{"compound": "C10H16O", "space_group": "P2_1", "method": "DFT-r2SCAN", "r2SCAN band gap without spin-orbit coupling [eV]": 4.14}
{"compound": "CsLiZn2H6", "space_group": "C2/c", "method": "DFT-r2SCAN", "r2SCAN band gap without spin-orbit coupling [eV]": 3.84}
{"compound": "RbHIBr", "space_group": "Pm", "method": "DFT-r2SCAN", "r2SCAN band gap without spin-orbit coupling [eV]": 4.44}
{"compound": "LiAgThSe3", "space_group": "Cmcm", "method": "DFT-r2SCAN", "r2SCAN band gap without spin-orbit coupling [eV]": 2.14}
{"compound": "RaMgCr2O8", "space_group": "P-3m1", "method": "DFT-r2SCAN", "r2SCAN band gap without spin-orbit coupling [eV]": 2.88}
{"compound": "AuTeO4", "space_group": "C2/m", "method": "DFT-r2SCAN", "r2SCAN band gap without spin-orbit coupling [eV]": 0.72}
{"compound": "C10H6Br6HgN2", "space_group": "C2/m", "method": "DFT-r2SCAN", "r2SCAN band gap without spin-orbit coupling [eV]": 2.81}
{"compound": "CsHF3", "space_group": "P2_1/c", "method": "DFT-r2SCAN", "r2SCAN band gap without spin-orbit coupling [eV]": 2.73}
{"compound": "SrAg2SiS4", "space_group": "I222", "method": "DFT-r2SCAN", "r2SCAN band gap without spin-orbit coupling [eV]": 1.15, "measured": "SrAg2SiS4 (tetragonal, I-42m): band gap 2.08 eV"}
{"compound": "BaAg2Te2", "space_group": "P-1", "method": "DFT-r2SCAN", "r2SCAN band gap without spin-orbit coupling [eV]": 1.35}
{"compound": "KLiInBr3", "space_group": "P2_1/m", "method": "DFT-r2SCAN", "r2SCAN band gap without spin-orbit coupling [eV]": 3.36}
{"compound": "Lu3BiO3", "space_group": "C2/m", "method": "DFT-r2SCAN", "r2SCAN band gap without spin-orbit coupling [eV]": 0.28}
{"compound": "Pb3Ga3Ge2SbO14", "space_group": "P321", "method": "DFT-r2SCAN", "r2SCAN band gap without spin-orbit coupling [eV]": 3.09}
{"compound": "C7H5N5O3", "space_group": "Pnma", "method": "DFT-r2SCAN", "r2SCAN band gap without spin-orbit coupling [eV]": 1.80}
{"compound": "CsAgCl2", "space_group": "P4/nmm", "method": "DFT-r2SCAN", "r2SCAN band gap without spin-orbit coupling [eV]": 2.94, "measured": "CsAgCl2 (Cmcm): optical gap 4.38 eV (powder, indirect, microcrystals grown with NaCl additive (Na/Ag = 0.5), Tauc plot)"}
{"compound": "Sr3MgSi2O8", "space_group": "P-3m1", "method": "DFT-r2SCAN", "r2SCAN band gap without spin-orbit coupling [eV]": 5.66, "measured": "Sr3MgSi2O8 (monoclinic P21/a, P21/c): band gap 5.96 eV (powder, diffuse reflectance spectroscopy)"}
{"compound": "Cs2SiIBr5", "space_group": "I4mm", "method": "DFT-r2SCAN", "r2SCAN band gap without spin-orbit coupling [eV]": 1.46}
{"compound": "La2ZnSe4", "space_group": "Fd-3m", "method": "DFT-r2SCAN", "r2SCAN band gap without spin-orbit coupling [eV]": 0.67, "measured": "La2ZnSe4 (phase not stated): band gap 1.86 eV"}
{"compound": "Rb2AgVS4", "space_group": "Fddd", "method": "DFT-r2SCAN", "r2SCAN band gap without spin-orbit coupling [eV]": 1.58}
{"compound": "RbCaAsO4", "space_group": "Cmcm", "method": "DFT-r2SCAN", "r2SCAN band gap without spin-orbit coupling [eV]": 4.41}
{"compound": "RbK2Bi", "space_group": "P-6m2", "method": "DFT-r2SCAN", "r2SCAN band gap without spin-orbit coupling [eV]": 0.35}
{"compound": "Ge(SH)2S", "space_group": "Imm2", "method": "DFT-r2SCAN", "r2SCAN band gap without spin-orbit coupling [eV]": 1.54}
{"compound": "AgNO3", "space_group": "R3c", "method": "DFT-r2SCAN", "r2SCAN band gap without spin-orbit coupling [eV]": 2.22}
{"compound": "BiMgVO5", "space_group": "P2_1/c", "method": "DFT-r2SCAN", "r2SCAN band gap without spin-orbit coupling [eV]": 3.47}